r2SCAN run on perovskite yttrium orthochromite (remark: not the ground state) finished: cell parameter a = 5.548 Å, b-axis lattice constant = 7.552 Å, lattice parameter c = 5.246 Å, mass density = 5.708 g/cc, avg. NN distance r_NN = 2.037 Å, shortest Y nearest-neighbour distance = 2.230 Å; vs measured: a = 5.522, b = 7.534, c = 5.242 Å (290 K, joint Rietveld refinement of X-ray and neutron powder diffraction, on the paper's own axes), density = 5780 kg/m³, or 5.78 g/cm³
r2SCAN run on HfGe3O8 in Cmmm, -1.2% biaxial strain in the (001) plane finished: cell parameter a = 6.252 Å, b-axis lattice constant = 6.375 Å, lattice parameter c = 5.998 Å, mass density = 7.285 g/cc, avg. NN distance r_NN = 1.901 Å, shortest Ge nearest-neighbour distance = 1.867 Å
PBE run on rock-salt gallium mononitride, +0.8% uniaxial strain along [111] finished: cell parameter a = 4.277 Å, mass density = 7.110 g/cc, avg. NN distance r_NN = 2.138 Å, shortest N nearest-neighbour distance = 2.138 Å, maximum first-shell N–neighbour separation r_max = 2.138 Å, average lateral strain = -0.100 %; vs measured: unstrained GaN (P63mc): density = 6.095 g/cm³
PBE run on Au2CuSn3 in Cmc21, +1% biaxial strain in the (001) plane finished: cell parameter a = 4.378 Å, b-axis lattice constant = 22.91 Å, lattice parameter c = 5.418 Å, mass density = 9.944 g/cc, avg. NN distance r_NN = 2.760 Å, shortest Au nearest-neighbour distance = 2.704 Å
PBE run on K2PtBr4 in P4/mmm, +1.6% biaxial strain in the (001) plane finished: cell parameter a = 7.619 Å, lattice parameter c = 4.443 Å, mass density = 3.817 g/cc, avg. NN distance r_NN = 2.763 Å, shortest Br nearest-neighbour distance = 2.468 Å, maximum first-shell Br–neighbour separation r_max = 2.468 Å; vs measured: unstrained K2PtBr4 (P4/mmm): a = 7.35, c = 4.326 Å (cell quoted from ICSD 6063)
PBE run on Ti7CN6 in R-3m, -1.2% uniaxial strain along [0001] finished: cell parameter a = 3.022 Å, lattice parameter c = 51.06 Å, mass density = 5.317 g/cc, avg. NN distance r_NN = 2.121 Å, shortest N nearest-neighbour distance = 2.119 Å, maximum first-shell N–neighbour separation r_max = 2.153 Å
PBE run on Sn2GeSi in Pm finished: cell parameter a = 7.498 Å, b-axis lattice constant = 4.323 Å, lattice parameter c = 14.18 Å, mass density = 4.887 g/cc, avg. NN distance r_NN = 2.563 Å, β (conventional cell) = 90.17 °
r2SCAN run on β-lithium aluminide in Fd-3m, at 12 GPa finished: cell parameter a = 5.983 Å, mass density = 2.104 g/cc, avg. NN distance r_NN = 2.591 Å, shortest Al nearest-neighbour distance = 2.591 Å, maximum first-shell Al–neighbour separation r_max = 2.591 Å, volume change = -15.51 %; vs measured: LiAl (δ, cubic, Fd-3m) at ambient pressure: density = 1.725 g/cm³; LiAl (B32 (NaTl type), Fd-3m) at ambient pressure: a = 6.36 Å
PBE run on HfTiSi4 in F222, +1% uniaxial strain along [001] finished: cell parameter a = 4.929 Å, b-axis lattice constant = 8.467 Å, lattice parameter c = 8.839 Å, mass density = 6.099 g/cc, avg. NN distance r_NN = 2.611 Å, shortest Si nearest-neighbour distance = 2.594 Å
PBEsol run on ordered Ge0.5Si0.5O2 in P321 finished: cell parameter a = 5.104 Å, mass density = 2.701 g/cc, shortest Si nearest-neighbour distance = 1.619 Å, maximum first-shell Si–neighbour separation r_max = 1.630 Å
r2SCAN run on In7AlP7As in Pm finished: cell parameter a = 7.192 Å, b-axis lattice constant = 4.152 Å, lattice parameter c = 13.78 Å, mass density = 4.601 g/cc, avg. NN distance r_NN = 2.509 Å, β (conventional cell) = 100.0 °
PBE+U run on Na2HfCr3O8 in R-3m finished: cell parameter a = 6.191 Å, lattice parameter c = 15.36 Å